DFT results

Calculations on C8H16N6O6S2 (#2) with r2SCAN+rVV10 yield an electron effective mass m_e* (4° off the b-axis) of 2.6 m₀, an electron mass 13° off the [101] direction of 31 m₀ and a m_e* along [10−1] of 43 m₀. With r²SCAN, we obtain for Ag5F2O4V (#38) an electron effective mass along a of 1.2 m₀, a m_e* along b of 1.5 m₀ and a conduction-band effective mass along c of 1.8 m₀. Calculations on C10H16O2 (Cc) with r2SCAN+rVV10 yield a conduction-band effective mass along c of 5.1 m₀ and a m_e* along b of 16 m₀. With r²SCAN, we obtain for H4MgNa2 (#142) a m_n* parallel to the (001) plane of 0.57 m₀ and a conduction-band effective mass along c of 0.76 m₀. With r2SCAN+rVV10, we obtain for ordered SnSe0.5S0.5 (#26) an electron effective mass along a of 0.19 m₀, a m_e* along b of 0.22 m₀ and a conduction-band effective mass along c of 0.58 m₀. With r²SCAN, we obtain for CsK3Cd2H8 (P-3m1) a m_n* parallel to the (001) plane of 0.84 m₀ and a conduction-band effective mass along c of 1.3 m₀. Calculations on KAg2Be2F7 (R32) with r²SCAN yield a m_n* parallel to the (001) plane of 0.75 m₀ and a conduction-band effective mass along c of 1.7 m₀. Calculations on CrO3 (#62) with r2SCAN+rVV10 yield an electron effective mass along a of 0.58 m₀, a conduction-band effective mass along c of 2.5 m₀ and a m_e* along b of 3.3 m₀. When SrTiO3 (Pm-3m) is measured, the electron mass is 1.3 m_e (density-of-states, degenerate n-type, Schottky barrier tunnelling) and the electron mass is 1.5 mₑ (a cyclotron mass, at a low temperature, by quantum oscillations, on electron-doped single crystals). With r²SCAN, we obtain for SrTiO3 (Imma) an electron effective mass along a of 0.69 m₀, a conduction-band effective mass along c of 0.69 m₀ and a m_e* along b of 0.76 m₀. With r2SCAN+rVV10, we obtain for C19H16N4O (Cc) an electron effective mass at 18° from the normal to the bc plane of 15 m₀ and a m_e* along b of 19 m₀. Calculations on ordered BaTe0.5Se0.5 (#160) with r2SCAN+rVV10 yield a m_n* parallel to the (001) plane of 0.48 m₀ and a conduction-band effective mass along c of 0.63 m₀. Calculations on Na2(NH3)8P3H3 (P21/m) with r2SCAN+rVV10 yield an electron mass 9° off the [10−1] direction of 0.73 m₀, a m_e* along b of 0.79 m₀ and an electron mass 11° off the [101] direction of 1.4 m₀.